First-principles data

formula; space group; system; method; remark; result; measured
V3Rh2B4; Immm; (010) surface; r2SCAN meta-GGA; -; work function 4.63 eV; -
GaF3; R-3c; -; HSE06 hybrid DFT; -; theoretical band gap 7.40 eV; band gap 9.8 eV
BYF; C2/m, No. 12; -; r²SCAN+rVV10; -; theoretical band gap 7.94 eV; -
iron aluminum germanide Fe2AlGe; Fm-3m, No. 225; (110) face; BEEF-vdW, on RPBE's structures; -; "adsorption energy of H by BEEF-vdW -0.40 eV; adsorption energy of N by BEEF-vdW -0.86 eV; adsorption energy of H less that of N by BEEF-vdW 0.46 eV"; -
Li-Pt-Al compound Li2PtAl2; R-3m, No. 166; -; DFT (PBEsol); -; magnetic moment 0.00 μB per atom; -
lithium aluminum disulfide(210) surface; P-4m2, No. 115; -; r²SCAN+rVV10; -; surface energy 0.85 J/m²; -
Sc2HfPt3SnSb2; Cmc21, No. 36; -; HSE06 hybrid DFT; -; theoretical band gap 0.00 eV; -
Sc3Zr5N8; R-3m; -; r2SCAN meta-GGA; -; "density 6.19 g/cm³; energy above competing phases 7 meV/atom; cohesive energy 6.99 eV/atom; states at Fermi level 0.24 per eV per atom"; -
Na2MgCl4; Pbam; -; r²SCAN+rVV10; -; bulk modulus 32 GPa; -
lead cadmium iodide PbCdI4; I41/a, No. 88; ion: Mn2+; r²SCAN+U, scaled to measurement; -; energy of Mn²⁺'s emission from r2SCAN+U 2.19 eV; -
calcium bismuth oxide CaBi4O9; P-3, No. 147; -; r²SCAN+rVV10; -; bulk modulus 57 GPa; -
LiBaTeF; P4/nmm, No. 129; -; r2SCAN meta-GGA; -; bulk modulus 38 GPa; -
beryllium carbonate(0001) surface; P63/m, No. 176; -; r²SCAN+rVV10; -; ionization energy 7.12 eV; -
Ba3In3Ge2TaO14; P3, No. 143; -; r2SCAN meta-GGA; -; "hole self-trapping energy 0.92 eV; depth of the self-trapped hole's level 2.29 eV"; -
cadmium beryllium telluride CdBe3Te4; I-42m, No. 121; (110) face; r²SCAN+rVV10; -; surface energy 0.49 J/m²; -
Ba3Lu2H2O5; P4/nmm, No. 129; -; HSEsol; -; "theoretical least direct gap 4.62 eV; density 6.94 g/cm³; energy above competing phases 8 meV/atom"; -
CaNiFeO(PO4)2; Pnma, No. 62; -; r²SCAN+U; the magnetic order is undecided; "largest atomic moment 3.38 μB; magnetisation 0.28 T; lead of parallel spins over the best other order -7 meV per magnetic atom"; -
Cu2MgSiTe4; I-42m, No. 121; -; r²SCAN+rVV10; -; "density 5.23 g/cm³; energy above competing phases 25 meV/atom; cohesive energy 3.43 eV/atom"; -
Th-Mn-Pt compound ThMn7Pt24; Pm-3m, No. 221; -; r2SCAN meta-GGA; -; volume 15.5 Å³ per atom; -
Ru5ZnAl7; P4/nmm; -; r2SCAN meta-GGA; -; formation energy -0.69 eV per atom; -
Ca2Pd6B; Fm-3m; -; DFT (PBEsol); -; bulk modulus 134 GPa; -
sodium calcium niobium oxide Na3Ca2NbO6; Fddd, No. 70; -; G0W0 from r²SCAN (with r²SCAN's spin-orbit coupling added); -; "theoretical least direct gap by G0W0 with spin-orbit coupling 6.22 eV; theoretical excess of the least direct gap over the band gap by G0W0 with spin-orbit coupling 0.07 eV"; -
hafnium lead boride Hf3PbB5; R-3m, No. 166; -; r2SCAN meta-GGA; -; formation energy -0.88 eV per atom; -
zirconium cobalt; Cmcm, No. 63; -; r²SCAN+rVV10; -; formation energy -0.21 eV per atom; ZrCo (Pm-3m): formation enthalpy -71.6 kJ/mol (298 K, direct synthesis calorimetry)
tantalum nickel telluride TaNiTe2; Pmna, No. 53; -; r2SCAN meta-GGA; -; magnetic moment 0.00 μB per atom; -
Y-Ir-Zn compound YIrZn; Pnma, No. 62; (102) face; r2SCAN meta-GGA; -; work function 3.53 eV; -
hafnium mercury boride Hf2Hg2B3; P-3m1, No. 164; -; r2SCAN meta-GGA; -; magnetic moment 0.00 μB per atom; -
Ni3SiH; P4/mbm, No. 127; -; r2SCAN meta-GGA; -; "density 7.65 g/cm³; energy above competing phases 40 meV/atom; cohesive energy 4.50 eV/atom; states at Fermi level 0.50 per eV per atom"; -
HfTiMn2FeSi; Cmc21, No. 36; -; r2SCAN meta-GGA; -; "shear modulus 88 GPa; Young's modulus 212 GPa"; -
barium yttrium fluoride Ba3Y2F12; P4/mbm, No. 127; -; an estimate of Ce³⁺'s light (PBEsol ΔSCF and a learned potential's force constants); -; "estimated Stokes shift of Ce³⁺ 0.23 eV; estimated width of each of Ce³⁺'s two emission bands at 300 K 190 meV"; -
Zn31SnTe32; P-43m; -; r²SCAN+rVV10; -; "density 5.66 g/cm³; energy above competing phases 24 meV/atom; cohesive energy 2.62 eV/atom"; -
cobalt silicide Co7Si18; R-3m, No. 166; -; r2SCAN meta-GGA; -; volume 13.5 Å³ per atom; -